First-principles data

| formula | symmetry | case | functional | result | expt. |
|---|---|---|---|---|---|
| rhombohedral iron cobalt silicide (FeCo$_3$Si$_4$) | R3 | - | PBE | net spin moment 0.08 Bohr magnetons per atom | - |
| trigonal Te | P3121 | -1.5% biaxial strain in the (10-10) plane | LDA | softest optical mode frequency at q = 0 (negative if unstable) 76.70 1/cm | - |
| orthorhombic intermetallic MnCo$_2$Ni | Pmm2 | - | PBE | mean atomic volume 11.1 Å³ per atom | - |
| Zn2SiGeP4 | Pc | +2.4% biaxial strain in the (010) plane | PET-OMat-S+D3(BJ) (machine-learned potential) | E(ε) − E(0) 12.21 meV per atom; mean biaxial stress (tension positive) 4.092 GPa | - |
| Mn2SiTeO7 | Cm | -1.6% biaxial strain in the (001) plane | PBEsol | calculated energy band gap 1.00 eV | - |
| tetragonal GeSnO$_2$ | P4mm | - | rev-vdW-DF2 | calculated energy band gap 0.77 eV | - |
| rhombohedral lead aluminum zirconium oxide (PbAl$_2$ZrO$_6$) | R32 | fixed BaAl$_2$ZrO$_6$ cell | LDA | calculated lowest direct bandgap 2.902 eV | - |
| thortveitite-type cadmium diarsenate | C2/m | ε_[001] = -2.4%, uniaxial | MACE-MPA-0 (machine-learned potential) | mean atomic volume 14.4 Å³ per atom | unstrained Cd2As2O7 (C2/m): volume = 13.55 Å³/atom (293 K, diffraction) |